Simulation summary

compound & symmetry & case & theory & remark & calculated bandgap energy [eV] & experimental value \\
\hline
C₉Fe₃O₉Te₂ & P1̄, no. 2 & pressure: 0.5 GPa & rVV10 & - & 1.64 & - \\
Cr₃CP & Cmcm, no. 63 & ↑↓↑↓ spin stacking of (100) planes & DFT-PBEsol & - & 0.00 & - \\
Rb₄IrO₄ & C2/m, no. 12 & - & DFT-r2SCAN & - & 0.97 & - \\
δ-GaSe & P63mc & - & PBE0 & - & 2.51 & GaSe (P63mc): band gap = 3.5 eV (film, 1 layer, 77 K, scanning tunnelling spectroscopy) \\
ordered Cd₀.₂₅Hg₀.₅Zn₀.₂₅Te & R3m, no. 160 & - & GW (G0W0@r²SCAN) & - & 0.69 & - \\
NaInAs & C2/m, no. 12 & (001) biaxial strain, ε = +1% & DFT-HSE06 & - & 0.00 & - \\
W₂N & P4₂/mnm, no. 136 & - & mBEEF & - & 0.00 & - \\
Cu₂GaFeO₄ & P6̄m2, no. 187 & - & DFT-HSE06 & - & 1.78 & CuGa0.5Fe0.5O2 (alloy, delafossite, R-3m): optical gap = 3.4 eV (film, direct) \\
Al₂SSe₂ & Cc, no. 9 & fixed Ga₂SSe₂ cell & TPSSh & - & 3.59 & - \\
Ta₄Cu₅ & I4/mmm, no. 139 & - & DFT-r2SCAN & - & 0.00 & - \\
t-Se & - & +4.5% uniaxial strain parallel to [112̄0] & rev-vdW-DF2 & - & 0.59 & unstrained Se (hexagonal selenium, P3121): band gap = 1.8 eV (quoted experimental value) \\
ordered In₀.₅Al₀.₅Te & Cm, no. 8 & +1.5% uniaxial strain parallel to [100] & DFT-HSE06 & - & 1.00 & - \\
Na₂LaInSe₄ & P2/m, no. 10 & - & DFT-HSE06 & - & 1.37 & - \\
TaMo₂S₄ & C2/m, no. 12 & - & DFT-PBEsol & - & 0.00 & - \\
TaIr & Pnma, no. 62 & - & DFT-HSE06 & doubtful: it relaxed to a cell whose proportions differ from the given one's by over 8% & 0.00 & - \\
Zr₂WRu₃Si₃ & Amm2, no. 38 & - & DFT-r2SCAN & - & 0.00 & - \\
ScI₃ & P6₃/m, no. 176 & - & HISS & - & 3.18 & - \\
tetragonal Mo₂B & I4/mcm, no. 140 & (100) biaxial strain, ε = +3% & DFT-PBEsol & - & 0.00 & unstrained Mo2B (I4/mcm): band gap = 0 eV (a metal, no gap) \\
ScV₂B₆ & P6/mmm, no. 191 & P6/mmm-type order, 50% pairs of dissimilar atoms & DFT-r2SCAN & - & 0.00 & - \\
VInO₃ & P6₃/mmc, no. 194 & - & DFT-HSE06 & - & 2.54 & - \\
W₃VCrN₅ & R3m, no. 160 & pressure: 1.5 GPa & HSE12s & not the ground state & 0.00 & - \\
Pb3GeO & Pm-3m & on the lattice of Pb3SiO & DFT-r2SCAN & - & 0.00 & - \\
NaMnPO₅ & P1̄, no. 2 & - & DFT-HSE06 & - & 2.44 & - \\
Co₃Si & Pm3̄m, no. 221 & moments aligned ferromagnetically & MS1 & - & 0.00 & Co3Si (phase not stated): band gap = 0 eV (metallic, no gap) \\
MgIn₂Se₂Te₂ & C2, no. 5 & (001) biaxial strain, ε = -2.4% & rSCAN & - & 1.42 & - \\
S & R3̄m, no. 166 & - & DFT (LDA) & - & 0.00 & S (orthorhombic, Fddd): band gap = 2.6 eV \\
A-Dy₂O₃ & - & fixed Pm₂O₃ cell & DFT-PBEsol & - & 0.00 & unstrained Dy2O3 (Ia-3): band gap = 4.9 eV \\
BaSrCa₂Bi₂O & I4mm, no. 107 & - & DFT-HSE06 & - & 1.21 & - \\
Nb2Mn3Al & P4/mmm & on the lattice of V2Mn3Al & DFT-r2SCAN & - & 0.00 & - \\
YAl₂GaN₄ & Cmmm, no. 65 & - & DD-r²SCANH & - & 3.64 & - \\
W₇O₆F₃₀ & R3̄, no. 148 & - & DFT-HSE06 & - & 4.62 & - \\
AlB2-type ZrB₂ & - & +1% uniaxial strain parallel to [0001] & DFT-HSE06 & - & 0.00 & - \\